Simulation summary

crystal  space group  theory  remark  result  observed
Ga5As3Te3  Pc, monoclinic  HSE06  -  calculated smallest valence-to-conduction band separation at the same k-point 0.69 eV; calculated band gap in the presence of spin-orbit coupling 0.58 eV  -
MgGa2GeN4  I-42m, tetragonal  r²SCAN  -  calculated smallest valence-to-conduction band separation at the same k-point 2.62 eV  -
Zn3Al2S6  C2, monoclinic  HSE06  -  calculated smallest valence-to-conduction band separation at the same k-point 3.96 eV  -
Ba2BiScO6  Fm-3m, cubic  HSE06  -  calculated smallest valence-to-conduction band separation at the same k-point 3.49 eV  -
Ba5Ta4O15  P-3m1  HSE06  -  calculated smallest valence-to-conduction band separation at the same k-point 4.67 eV; calculated band gap in the presence of spin-orbit coupling 4.54 eV; calculated density 7.96 g/cm³; signed distance to the hull of all other phases (positive above) -22 meV/atom  band gap 4.5 eV (powder, diffuse reflectance)
GdAg3Se3  R-3, rhombohedral  HSE06  -  calculated smallest valence-to-conduction band separation at the same k-point 1.62 eV; calculated band gap in the presence of spin-orbit coupling 1.52 eV  -
AgZn3GaSe5  P1, triclinic  HSE06  -  calculated smallest valence-to-conduction band separation at the same k-point 1.96 eV; calculated band gap in the presence of spin-orbit coupling 1.86 eV  -
pyrochlore Pr2Zr2O7  -  HSE06  4f levels left out  calculated smallest valence-to-conduction band separation at the same k-point 5.33 eV  -